trigonal YInN<sub>2</sub> (space group P-3m1), 8 GPa / PBEsol / effective mass of electrons 0.32 m_e
GeBiSbTe4 (space group C2/m), (001)-plane biaxial strain: -2% / PBE / elastic strain energy 5.770 meV atom⁻¹ / average in-plane stress (tensile positive) -1.221 GPa
cubic Ba2BiTaO6 (space group Fm-3m), +1.5% uniaxial strain along [001] / LAK / computed minimum vertical band gap 3.302 eV; vs expt.: Ba2BiTaO6 (R-3): band gap 3.2 eV (film, 40 nm, optical absorption)
orthorhombic SrMgF<sub>4</sub> (space group Pmn2<sub>1</sub>) / PBE / unit-cell edge length a 3.788 Å / lattice parameter b 6.044 Å / cell parameter along the c axis 6.836 Å / D<sub>calc</sub> 3.987 g/cm^3 / average nearest-neighbor distance ⟨d<sub>NN</sub>⟩ 2.144 Å; vs expt.: SrMgF4 (Cmcm): density 3.9 g/cm³ (X-ray density, X-ray powder diffraction)
trigonal Hg<sub>2</sub>PCl (space group P3m1), fixed Cd<sub>2</sub>PCl cell / PBE (remark: doubtful) / avg. Fermi velocity v<sub>F</sub> 3.876 10⁵ m/s
TiSbSe2Te2 (space group Pm) / optB88-vdW (remark: doubtful: it relaxed to a cell whose proportions differ from the given one's by over 8%) / mean atomic volume 29.0 Å3/atom
trigonal Cd<sub>4</sub>Zn<sub>4</sub>S<sub>7</sub>Se (space group P3m1) / optB88-vdW / effective mass of electrons 0.12 m_e
trigonal Sc<sub>3</sub>Al<sub>2</sub>InN<sub>6</sub> (space group P31m) / PET-OMat-S (machine-learned potential) / Voigt–Reuss–Hill shear modulus 61.31 GPa / VRH Young's modulus 161.3 GPa / stiffness matrix element C11 246.0 GPa / stiffness matrix element C12 114.8 GPa / stiffness matrix element C13 111.6 GPa / stiffness matrix element C33 168.5 GPa
tetragonal Zr<sub>2</sub>GeSiO<sub>8</sub> (space group I-4) / PBEsol / ΔH<sub>f</sub> -2.95 eV per atom
InGaS2, sheet / RPBE (remark: doubtful) / VBM depth below vacuum 6.29 eV
TiSSe, freestanding sheet, ε<sub>biax</sub> = +1.2% in plane / PBE / DOS within ~0.2 eV of E<sub>F</sub> 0.190 states/eV per atom / elastic strain energy 2.247 meV atom⁻¹ / avg. in-plane σ<sub>2D</sub> (tension > 0) 0.973 N/m
Li2Si2O5 (space group Ccc2), +3% biaxial strain in the (001) plane, other dimensions held / rigid-ion Morse (force field) / elastic strain energy 12.31 meV atom⁻¹ / average in-plane stress (tensile positive) 5.116 GPa
orthorhombic ZrVW (space group Imma) / r²SCAN / computed bandgap energy 0.00 eV
orthorhombic Ba<sub>2</sub>SrTi<sub>3</sub>O<sub>9</sub> (space group Pmm2), -3.6% [001] uniaxial strain / rigid-ion Morse (force field) (remark: doubtful) / elastic strain energy 8.128 meV atom⁻¹ / tension-positive uniaxial stress -5.969 GPa
Nb5C2N3 (space group R-3m), +0.5% biaxial strain in the (10-10) plane / PBE (remark: doubtful) / DOS within ~0.2 eV of E<sub>F</sub> 0.411 states/eV per atom
Y2CdS4 (space group Fd-3m), at 1.5 GPa / HSE06@PBE / computed bandgap energy 2.05 eV